Calculated properties

| Crystal | Space group | Case | Method | Calculated smallest direct gap [eV] | observed |
|---|---|---|---|---|---|
| ordered In0.625Al0.375P0.875As0.125 | Cm | -3% biaxial strain in the (001) plane | PBEsol | 1.218 | - |
| ordered ZnS0.6Se0.2Te0.2 | R3m | -3.6% biaxial strain in the (0001) plane, other dimensions held | PBE | 0.180 | - |
| calcite CaCO3 | R-3c | - | PBE | 5.103 | - |
| AlB2N2Sb | Cm | - | HSE06 | 1.788 | - |
| magnesium silicon nitride | R-3m | - | HSE06@PBE | 6.411 | MgSiN2 (Pna21): smallest direct gap = 6.35 eV (film, optical transmittance) |
| YScBN3 | Imm2 | - | PBEsol | 0.785 | - |
| B4 magnesium monosulfide | - | started as wurtzite | GW (G0W0@PBE) | 5.131 | - |
| BiGe2SbS5 | - | sheet, on the lattice of InGe2SbS5 | r²SCAN | 0.888 | - |
| ordered W0.25Mo0.75S2 | Pmm2 | +3.6% shear strain between [100] and [010] | HSE06 | 2.045 | - |
| Lu3CuS3Te2 | P-62m | +3% biaxial strain in the (10-10) plane | r2SCAN+D4 | 1.956 | - |
| Au2BiAsO8 | C2 | on the lattice of Au2SbAsO8 | HSEsol | 2.627 | - |
| GeSi2O6 | C2 | +2.4% uniaxial strain along [100] | HSE03 | 6.507 | - |